With PET-OMat-S (machine-learned potential), we obtain for CaNa2NI [#123] (remark: without LO-TO splitting) a highest Γ-point phonon frequency of 320 1/cm.
Calculations on AlB3P4 [#215] with DFT (LDA) (remark: without LO-TO splitting) yield a highest Γ-point phonon frequency of 705 1/cm.
Calculations on Co7Fe [#25] with EAM (force field) (remark: without LO-TO splitting) yield a highest Γ-point phonon frequency of 317 1/cm.
With DFT-PBEsol, we obtain for BAl2As2Sb [#44] (remark: without LO-TO splitting) a highest Γ-point phonon frequency of 589 1/cm.
Calculations on BiNbSe4 [P-4m2] with MACE-MPA-0 (machine-learned potential) (remark: doubtful; without LO-TO splitting) yield a highest Γ-point phonon frequency of 173 1/cm.
With PET-OMAD-S (machine-learned potential), we obtain for lead metasilicate (PbSiO3) [#221] (remark: without LO-TO splitting) a highest Γ-point phonon frequency of 538 1/cm.
Calculations on MgScSe2I [P2/m] with DFT-PBEsol (remark: without LO-TO splitting) yield a highest Γ-point phonon frequency of 288 1/cm.
Calculations on GaBP2 [#115] (on the lattice of InBP2) with DFT-PBEsol (remark: without LO-TO splitting) yield a highest Γ-point phonon frequency of 594 1/cm.
Calculations on zinc-blende mercuric selenide [#216] (+3% biaxial strain in the (001) plane) with DFT-PBEsol (remark: without LO-TO splitting) yield a highest Γ-point phonon frequency of 125 1/cm. Experimentally, unstrained HgSe (F-43m) has a highest zone-centre phonon of 133 cm⁻¹ (90 K, Raman scattering).
Calculations on FeOsLi2N6 [#148] with MACE-MPA-0 (machine-learned potential) (remark: without LO-TO splitting) yield a highest Γ-point phonon frequency of 695 1/cm.
With SevenNet-0 (machine-learned potential), we obtain for B2 CoFe [Pm-3m] (remark: without LO-TO splitting) a highest Γ-point phonon frequency of 187 1/cm.
With SevenNet-l3i5 (machine-learned potential), we obtain for ZrSnO3 [#160] (remark: without LO-TO splitting) a highest Γ-point phonon frequency of 526 1/cm.